Calculated properties

Within r2SCAN, the point defect Ta$_{\mathrm{Nb}}$ (site 2 of 2) in triclinic BiNbO$_{4}$ (1 of 4 replaced) is found to have an a of 5.552 Å, a b lattice parameter of 7.660 Å, a c lattice constant of 7.928 Å, an average nearest-neighbor distance at the 6-coordinate dopant site of 2.007 Å and a change in cell volume per atom of -0.304 %.
Within r2SCAN, the point defect Ta$_{\mathrm{Mg}}$ in MgB$_{4}$ (Pnma, No. 62) (1 of 8 replaced) is found to have an a of 5.394 Å, a b lattice parameter of 4.362 Å, a c lattice constant of 7.506 Å, an average nearest-neighbor distance at the 5-coordinate dopant site of 2.464 Å and a change in cell volume per atom of -0.559 %.
ordered Zr$_{0.2}$Ti$_{0.8}$Se$_{2}$ (P$\bar{3}$m1, No. 164) was studied in r2SCAN+D3(BJ), where its a equals 3.590 Å and its c lattice constant equals 30.24 Å.
Zn substituting for Ni in 2H-BaNiO3 (P63/mmc) (1 in 6) was studied in HSE06, where its a equals 5.656 Å, its c lattice constant equals 4.829 Å, its average nearest-neighbor distance at the 6-coordinate dopant site equals 1.981 Å and its change in cell volume per atom equals 1.516 %.
PuNiC$_{2}$ (Amm2, No. 38) was studied in PBEsol, where its a equals 3.582 Å, its b lattice parameter equals 4.501 Å, its c lattice constant equals 5.931 Å, its density equals 11.35 g/cm^3, its avg. NN distance r$_{NN}$ equals 1.834 Å and its shortest interatomic contact equals 1.397 Å.
The point defect Mn$_{\mathrm{Ca}}$ in orthorhombic CaGe$_{2}$O$_{5}$ (1 of 4 replaced) was studied in HSE06, where its a equals 7.328 Å, its b lattice parameter equals 8.212 Å, its c lattice constant equals 5.702 Å, its average nearest-neighbor distance at the 8-coordinate dopant site equals 2.388 Å and its change in cell volume per atom equals -1.224 %.
The point defect In$_{\mathrm{Bi}}$ in GeBi$_{2}$Te$_{4}$ (R$\bar{3}$m, No. 166) (1 of 8 replaced) was studied in r2SCAN+rVV10, where its a equals 4.318 Å, its c lattice constant equals 41.83 Å, its average nearest-neighbor distance at the 6-coordinate dopant site equals 3.041 Å and its change in cell volume per atom equals -1.107 %.
Within HSE06, YScTa$_{2}$Ir$_{4}$Sb$_{4}$ (Pm, No. 6) is found to have an a of 6.275 Å, a b lattice parameter of 4.440 Å, a c lattice constant of 8.888 Å, a density of 11.75 g/cm^3, an avg. NN distance r$_{NN}$ of 2.626 Å and a lattice angle β of the conventional cell of 90.23 deg.
Within r2SCAN, BaZnGa (P$\bar{6}$m2, No. 187) is found to have an a of 4.378 Å and a c lattice constant of 5.182 Å.
The point defect Pb$_{\mathrm{Ag}}$ in L12 Pt$_{3}$Ag (1 of 8 replaced) was studied in r2SCAN, where its a equals 3.987 Å, its average nearest-neighbor distance at the 12-coordinate dopant site equals 2.852 Å and its change in cell volume per atom equals 1.210 %.
The point defect Zn$_{\mathrm{Al}}$ in In$_{2}$GaAlP$_{4}$ (I$\bar{4}$2m, No. 121) (1 of 4 replaced) was studied in r2SCAN, where its a equals 5.646 Å, its c lattice constant equals 11.47 Å, its average nearest-neighbor distance at the 4-coordinate dopant site equals 2.381 Å and its change in cell volume per atom equals -0.206 %.
Within r2SCAN, AgCuAl$_{2}$S$_{4}$ (I$\bar{4}$2m, No. 121) is found to have an a of 5.307 Å and a c lattice constant of 11.19 Å.
Mg$_{2}$Y$_{3}$ (P4/mmm, No. 123) was studied in r2SCAN, where its a equals 3.762 Å, its c lattice constant equals 20.48 Å, its density equals 3.612 g/cm^3, its avg. NN distance r$_{NN}$ equals 3.328 Å and its shortest interatomic contact equals 3.291 Å.
Within r2SCAN, Sr$_{3}$Pd (Cmcm, No. 63) is found to have an a of 4.287 Å, a b lattice parameter of 14.13 Å and a c lattice constant of 10.46 Å.
Cu2HfSe3 (P-1) was studied in r2SCAN, where its a equals 3.855 Å, its b lattice parameter equals 6.841 Å and its c lattice constant equals 9.765 Å.
In experiments on HfRhGe (P-62m), a = 6.591, c = 3.882 Å (X-ray powder diffraction). Within r2SCAN, HfRhGe (P$\bar{6}$2m, No. 189) is found to have an a of 6.573 Å, a c lattice constant of 3.921 Å, a density of 12.02 g/cm^3, an avg. NN distance r$_{NN}$ of 2.606 Å and a shortest interatomic contact of 2.519 Å.